DFT results

| Crystal | Symmetry | System | Functional | Remark | Result | measured |
|---|---|---|---|---|---|---|
| HfZrO₄(110) surface | I4₁/a, #88 | 7.1 Å thick film | r2SCAN | doubtful: it includes the strain energy of another functional's geometry | E_surf 1.25 J/m² | - |
| Zn₆TeSO₄ | Cm, #8 | - | MACE-MPA-0 (machine-learned potential) | - | Voigt–Reuss–Hill shear modulus 30.57 GPa; Hill-averaged Young's modulus 82.15 GPa; highest phonon frequency at q = 0 for the cell used in the calculation 423.3 cm⁻¹; alloy formation enthalpy from the Cmc21 parent compounds Zn₃SO₂ and Zn₃TeO₂ 13.74 meV/atom; polycrystalline Poisson's ratio ν (Hill average) 0.344; polycrystalline longitudinal elastic wave velocity vl 4.825 km/s | - |
| TiN(112̄0) surface | P6̄m2, #187 | 8.6 Å thick film | PBEsol | doubtful | largest single-site spin moment (m_max) 0.001 μ_B | - |
| InSn | C2/m, #12 | - | optB88-vdW | doubtful: it includes the strain energy of another functional's geometry | E_form 0.12 eV atom⁻¹ | - |
| Cu2Sb-type MnAlGe | - | - | LDA | - | DOS near EF (about ±0.4 eV) 0.524 states/eV per atom; spin polarisation of the electronic states near the Fermi level -20.10 %; largest single-site spin moment (m_max) 2.148 μ_B | ordered moment = 1.4 μB (powder, for Mn, neutron diffraction) |
| beta1-NiZn(110) surface | P4/mmm, #123 | 9.4 Å thick film | PET-OMat-S (machine-learned potential) | - | E_surf 1.59 J/m² | - |
| Zn6Ga2AlBN8 | P1 | - | LDA | - | reciprocal of the direction-averaged inverse hole effective mass 1.066 m₀ | - |
| NiCuAl(010) surface | Cm, #8 | 6.8 Å thick film | AM05 | - | work function 4.09 eV | - |
| Ge3Sb2S3Te3 | Cm | - | PBEsol | - | volume per atom 25.9 Å³ per atom | - |
| SnHf₂SiO₈ | Pm, #6 | - | PBEsol | - | E_form -2.87 eV atom⁻¹ | - |
| SnSe | I4/mmm, #139 | (001) biaxial strain, ε∥ = +0.75% | rev-vdW-DF2 | - | unit-cell parameter a 4.293 angstrom; unit cell dimension c 6.020 angstrom | - |
| β-SrSi₂(110) surface | I4₁/amd, #141 | 4.7 Å thick film | PBE+D3 | - | DOS near EF (about ±0.2 eV) 0.354 states/eV per atom | - |